| crystal | space group | system | expt. | method | remark | work function [eV] |
|---|---|---|---|---|---|---|
| (100) TiSe surface | No. 62 | 6.4 Å thick layer | - | DFT (PBEsol) | - | 4.7 |
| (001) Sn4Pt surface | No. 68 | 9.6 Å thick layer | Sn4Pt (orthorhombic Sn4Pt, Ccce): work function 4.7 eV (film, (010) face, photoemission secondary electron cut-off) | DFT (PBE) | - | 4.4 |
| (100) PtZrSi2 surface | No. 31 | 8.2 Å thick layer | - | BLYP | - | 3.8 |
| VCr2Se2Te4 | - | sheet | - | DFT (r2SCAN) | doubtful | 5.0 |
| FePTe3 | No. 12 | 2D slab, 1 ML | - | RPBE | - | 4.6 |
| L10 CoPt | P4/mmm | (101) surface, 10.9 Å film | - | DFT (PBE) | - | 5.2 |
| InSbSe3 | - | 2D slab | - | DFT (PBEsol) | - | 5.4 |
| (11-20) Ti surface | No. 191 | 4.5 Å thick layer | Ti (P63/mmc): work function 4.1 eV (photoelectric) | DFT (PBEsol) | - | 4.0 |